Calculated properties

Compound, Space group, Case, measured, Theory, Remark, Result
Cd2Pb4Se3Te3, "Cm, monoclinic", "neutral V_Te (site 3 of 3), 36-atom cell", -, r²SCAN+rVV10, -, calculated largest energy gap near the Fermi level 0.357 eV; calculated energy gap between occupied and unoccupied states 0.357 eV
β-lutetium pyrosilicate, -, "Cu_Si, 1 in 6", "undoped Lu2Si2O7 (C2/m): optical gap 7.15 eV (10 K, exciton peak in synchrotron VUV luminescence excitation)", r²SCAN+rVV10, -, calculated largest energy gap near the Fermi level 3.814 eV; calculated energy gap between occupied and unoccupied states 0.823 eV
Ba2ZnS3, Pnma, "neutral Ba vacancy (10-fold site), 48-atom cell", "undoped Ba2ZnS3 (Pnma): band gap 3.18 eV (powder, optical absorption spectrum)", DFT-r2SCAN, "doubtful: the moment doesn't fit the electron count, so bands are partly filled on this k-mesh", calculated largest energy gap near the Fermi level 2.415 eV; calculated energy gap between occupied and unoccupied states 0.000 eV
Mg3ZnO4, Imm2, -, -, DFT-r2SCAN, -, calculated largest energy gap near the Fermi level 3.107 eV; calculated energy gap between occupied and unoccupied states 3.107 eV
BiScSe3, "R3m, rhombohedral", -, -, mBJ, -, calculated largest energy gap near the Fermi level 1.642 eV; calculated energy gap between occupied and unoccupied states 1.642 eV
HgGa4As4S, Cm, -, -, DFT-PBEsol, -, calculated largest energy gap near the Fermi level 0.222 eV; calculated energy gap between occupied and unoccupied states 0.222 eV
INZn2, "Pnma, orthorhombic", "Br_I, 1 in 8", -, evGW0@r²SCAN, -, calculated largest energy gap near the Fermi level 3.297 eV; calculated energy gap between occupied and unoccupied states 3.297 eV
KLi2NaS2, "P4mm, tetragonal", "Ba_K, 1 in 4", -, rev-vdW-DF2, -, calculated largest energy gap near the Fermi level 2.340 eV; calculated energy gap between occupied and unoccupied states 0.000 eV
wurtzite AlN, P63mc, "Ru substituting for Al, 1 in 36", "undoped AlN (wurtzite, P63mc): band gap 6.2 eV (300 K, direct)", DFT-HSE06, doubtful, calculated largest energy gap near the Fermi level 1.416 eV
LiF2H, R-3m, "neutral F vacancy, 32-atom cell", -, PBEsol0, -, calculated largest energy gap near the Fermi level 4.840 eV; calculated energy gap between occupied and unoccupied states 4.840 eV; total magnetization of the cell 1 μB; maximum spin magnetic moment on a single atom 0.317 μB
Al2Ga5Sb7, "Cm, monoclinic", -, -, DFT-PBEsol, -, calculated largest energy gap near the Fermi level 0.207 eV; calculated energy gap between occupied and unoccupied states 0.207 eV
SiSSe, C2/m, "Bi substituting for Si, 1 in 12", -, DD-r²SCANH, -, calculated largest energy gap near the Fermi level 2.217 eV; calculated energy gap between occupied and unoccupied states 1.646 eV; total magnetization of the cell 1 μB; maximum spin magnetic moment on a single atom 0.273 μB